DFT results

TiNiGe2(100) surface in Pmn2_1, 5.8 Å film | PBEsol | vacuum work function: 4.52 eV
AlSb in I-4m2, (100) surface, 8.2 Å film | PBE | vacuum work function: 4.38 eV; vs measured: AlSb (zincblende, F-43m): work function = 4.86 eV
PtNiAl3(11-20) surface in P3m1, 4.1 Å film | LDA | vacuum work function: 4.94 eV
Be2Mn(10-10) surface in P6_3/mmc, 7.1 Å film | PBE (remark: doubtful) | vacuum work function: 4.59 eV
RhPd(110) surface in P4/mmm, 5.8 Å film | PBEsol | vacuum work function: 5.11 eV
NbP (niobium phosphide) in I4_1md, (110) facet, 5.9 Å film | PBEsol | vacuum work function: 3.87 eV
Pt2Si (diplatinum silicide) in I4/mmm, (101) facet, 13.1 Å film | PBEsol | vacuum work function: 5.01 eV; vs measured: Pt2Si (I4/mmm): work function = 5.6 eV
MgMnGe(100) surface in P4/nmm, 9.7 Å film | RPBE | vacuum work function: 4.10 eV
Ag2CuSn(100) surface in Pmn2_1, 9.2 Å film | PBEsol | vacuum work function: 4.52 eV
Ti2HfCN2(010) surface in Imm2, 8.7 Å film | PBE | vacuum work function: 2.97 eV
rhombohedral bismuth(0001) surface, 7.8 Å film | PBEsol | vacuum work function: 4.18 eV; vs measured: Bi (rhombohedral, R-3m): work function = 4.34 eV
WC-type niobium nitride(11-20) surface in P-6m2, 8.8 Å film | PW91 | vacuum work function: 3.68 eV; vs measured: NbN (phase not stated): work function = 3.92 eV
ordered NiSi0.5Ge0.5(010) surface in Pmc2_1, 17.2 Å film | PBE | vacuum work function: 4.35 eV
CoNiAl2(100) surface in Pmma, 8.1 Å film | PBEsol | vacuum work function: 4.89 eV
C54 titanium disilicide(001) surface in Fddd, 8.5 Å film | r²SCAN | vacuum work function: 3.70 eV; vs measured: TiSi2 (Fddd): work function = 4 eV
Hf2Pd(110) surface in I4/mmm, 6.9 Å film | PBEsol | vacuum work function: 3.95 eV
ordered W0.5Mo0.5N(10-10) surface in P-3m1, 7.3 Å film | r²SCAN | vacuum work function: 4.49 eV
Au3Cu, (111) film, about 9 Å thick, with Ni for the outermost Au | optB86b-vdW | vacuum work function: 5.05 eV
PdNi2(100) surface in Immm, 4.0 Å film | BLYP | vacuum work function: 3.94 eV
Si2CGe in R3m, (11-20) surface, 5.2 Å film | revPBE | vacuum work function: 4.59 eV
Ru2Co3Si5 in P4/mmm, (110) surface, 8.1 Å film | r²SCAN | vacuum work function: 4.75 eV
AgPt3Au2(100) surface in C2, 9.3 Å film | r²SCAN | vacuum work function: 5.44 eV
FeB-type titanium monoboride(001) surface, 4.5 Å film | PBE | vacuum work function: 3.43 eV
1T-tantalum disulfide, sheet, 2 layers | PBE | vacuum work function: 5.11 eV; vs measured: TaS2 (P-3m1): work function = 5.2 eV